Compound  Symmetry  lab value  Functional  Result
Tl<sub>3</sub>TmY<sub>2</sub>S<sub>6</sub>  C2/m, no. 12  -  r²SCAN+rVV10 shifted to the HSE06 gap  refractive index at long wavelengths 2.58; electronic permittivity 6.66; refractive index at 589 nm 2.76; birefringence at long wavelengths 0.091; birefringence at 589 nm 0.114; onset of direct absorption at 1 per μm 3.29 eV
Mg<sub>30</sub>NiCrO<sub>32</sub>  P4/mmm, no. 123  -  r²SCAN+U shifted to the HSE06 gap  refractive index at long wavelengths 1.70; electronic permittivity 2.89; refractive index at 589 nm 1.72; birefringence at long wavelengths 0.001; birefringence at 589 nm 0.002; onset of direct absorption at 1 per μm 6.03 eV
Nd(NO<sub>3</sub>)<sub>3</sub>·6H<sub>2</sub>O  P-1, no. 2  refractive index = 1.475 (at 589 nm, least principal value)  r²SCAN+rVV10 shifted to the HSE06 gap  refractive index at long wavelengths 1.57; electronic permittivity 2.48; refractive index at 589 nm 1.59; birefringence at long wavelengths 0.120; birefringence at 589 nm 0.127; Abbe number 48
NpHfS<sub>4</sub>  C2/m, no. 12  -  r²SCAN+rVV10 shifted to the HSE06 gap  refractive index at long wavelengths 2.56; electronic permittivity 6.56; refractive index at 589 nm 2.77; birefringence at long wavelengths 0.374; birefringence at 589 nm 0.474; onset of direct absorption at 1 per μm 2.56 eV
Rb<sub>2</sub>NaAl<sub>3</sub>F<sub>12</sub>  R-3m, no. 166  -  r²SCAN shifted to the HSE06 gap  refractive index at long wavelengths 1.37; electronic permittivity 1.88; refractive index at 589 nm 1.38; birefringence at long wavelengths 0.004; birefringence at 589 nm 0.004; Abbe number 130
Rb<sub>3</sub>CeY<sub>2</sub>S<sub>6</sub>  C2/m, no. 12  -  r²SCAN+rVV10 shifted to the HSE06 gap  refractive index at long wavelengths 1.99; electronic permittivity 3.96; refractive index at 589 nm 2.04; birefringence at long wavelengths 0.072; birefringence at 589 nm 0.083; Abbe number 27
TlMgAlCl<sub>6</sub>  P312, no. 149  -  r²SCAN shifted to the HSE06 gap + SOC  refractive index at long wavelengths 1.78; electronic permittivity 3.15; refractive index at 589 nm 1.81; birefringence at long wavelengths 0.032; birefringence at 589 nm 0.036; Abbe number 33
Na<sub>2</sub>AgBr<sub>2</sub>Cl  I4/mmm, no. 139  -  r²SCAN+rVV10 shifted to the HSE06 gap  refractive index at long wavelengths 1.81; electronic permittivity 3.29; refractive index at 589 nm 1.85; birefringence at long wavelengths 0.024; birefringence at 589 nm 0.024; Abbe number 31
trigonal Mg<sub>3</sub>As<sub>2</sub>  -  -  r²SCAN shifted to the HSE06 gap  refractive index at long wavelengths 3.02; electronic permittivity 9.10; refractive index at 589 nm 3.47; birefringence at long wavelengths 0.131; birefringence at 589 nm 0.235; onset of direct absorption at 1 per μm 2.12 eV
Nb<sub>3</sub>TeI<sub>4</sub>Cl<sub>3</sub>  P3m1, no. 156  -  r²SCAN+rVV10 shifted to the HSE06 gap  refractive index at long wavelengths 2.75; electronic permittivity 7.56; refractive index at 589 nm 2.99; birefringence at long wavelengths 0.415; birefringence at 589 nm 0.142; onset of direct absorption at 1 per μm 1.57 eV
Tl<sub>3</sub>Ce<sub>2</sub>PuS<sub>6</sub>  C2/m, no. 12  -  r²SCAN+rVV10 shifted to the HSE06 gap  refractive index at long wavelengths 2.34; electronic permittivity 5.49; refractive index at 589 nm 2.44; birefringence at long wavelengths 0.046; birefringence at 589 nm 0.074; onset of direct absorption at 1 per μm 2.71 eV
PSI  P212121  -  r²SCAN+rVV10 shifted to the HSE06 gap  refractive index at long wavelengths 2.49; electronic permittivity 6.21; refractive index at 589 nm 2.70; birefringence at long wavelengths 0.493; birefringence at 589 nm 0.658; Abbe number 8.2
Eu<sub>2</sub>IBr<sub>3</sub>  P6<sub>3</sub>mc, no. 186  -  r²SCAN+rVV10 shifted to the HSE06 gap  refractive index at long wavelengths 1.83; electronic permittivity 3.34; refractive index at 589 nm 1.88; birefringence at long wavelengths 0.079; birefringence at 589 nm 0.104; Abbe number 18
BaLaMgNbO6  F-43m  -  r²SCAN shifted to the HSE06 gap  refractive index at long wavelengths 2.10; electronic permittivity 4.42; refractive index at 589 nm 2.15; Abbe number 31; onset of direct absorption at 1 per μm 4.99 eV; computed onset above band gap 0.22 eV
CeBr<sub>3</sub>  P6<sub>3</sub>/m, no. 176  refractive index = 2.17 (at 532 nm, Pfund's method)  r²SCAN+U shifted to the HSE06 gap  refractive index at long wavelengths 1.91; electronic permittivity 3.65; refractive index at 589 nm 1.95; birefringence at long wavelengths 0.054; birefringence at 589 nm 0.058; Abbe number 37
NaCu<sub>2</sub>AmF<sub>8</sub>  I422, no. 97  -  r²SCAN shifted to the HSE06 gap  refractive index at long wavelengths 1.63; electronic permittivity 2.64; refractive index at 589 nm 1.68; birefringence at long wavelengths 0.081; birefringence at 589 nm 0.117; Abbe number 10
C<sub>22</sub>H<sub>40</sub>N<sub>14</sub>S<sub>4</sub>  P-1, no. 2  -  r²SCAN+rVV10 shifted to the HSE06 gap  refractive index at long wavelengths 1.75; electronic permittivity 3.05; refractive index at 589 nm 1.78; birefringence at long wavelengths 0.134; birefringence at 589 nm 0.145; Abbe number 26
AgPdO<sub>2</sub>  P2/m, no. 10  -  r²SCAN shifted to the HSE06 gap  refractive index at long wavelengths 3.10; electronic permittivity 9.62; refractive index at 589 nm 4.11; birefringence at long wavelengths 0.262; birefringence at 589 nm 0.465; onset of direct absorption at 1 per μm 1.80 eV
Hg3Tl2S2  Cmmm  -  r²SCAN+rVV10 shifted to the HSE06 gap  refractive index at long wavelengths 3.17; electronic permittivity 10.1; refractive index at 589 nm 4.37; birefringence at long wavelengths 0.571; birefringence at 589 nm 1.409; onset of direct absorption at 1 per μm 1.72 eV
Rb<sub>3</sub>CaPb<sub>2</sub>Br<sub>9</sub>  P-3m1, no. 164  -  r²SCAN+rVV10 shifted to the HSE06 gap  refractive index at long wavelengths 1.88; electronic permittivity 3.55; refractive index at 589 nm 1.96; birefringence at long wavelengths 0.009; birefringence at 589 nm 0.010; Abbe number 15
NiGa<sub>2</sub>S<sub>4</sub>  C2, no. 5  -  r²SCAN shifted to the HSE06 gap  refractive index at long wavelengths 2.39; electronic permittivity 5.73; refractive index at 589 nm 2.57; birefringence at long wavelengths 0.117; birefringence at 589 nm 0.182; onset of direct absorption at 1 per μm 2.47 eV
K3Sb4O10(BO3)  P-1  -  r²SCAN shifted to the HSE06 gap  refractive index at long wavelengths 1.74; electronic permittivity 3.01; refractive index at 589 nm 1.76; birefringence at long wavelengths 0.018; birefringence at 589 nm 0.019; Abbe number 42
C18H28CoN14O2S2  P-1  -  r²SCAN+rVV10 shifted to the HSE06 gap  refractive index at long wavelengths 1.65; electronic permittivity 2.73; refractive index at 589 nm 1.67; birefringence at long wavelengths 0.175; birefringence at 589 nm 0.190; Abbe number 48
Na<sub>6</sub>(AsF<sub>6</sub>)F<sub>6</sub>  P-1, no. 2  -  r²SCAN shifted to the HSE06 gap  refractive index at long wavelengths 1.45; electronic permittivity 2.10; refractive index at 589 nm 1.60; birefringence at long wavelengths 0.313; birefringence at 589 nm 0.660; onset of direct absorption at 1 per μm 2.46 eV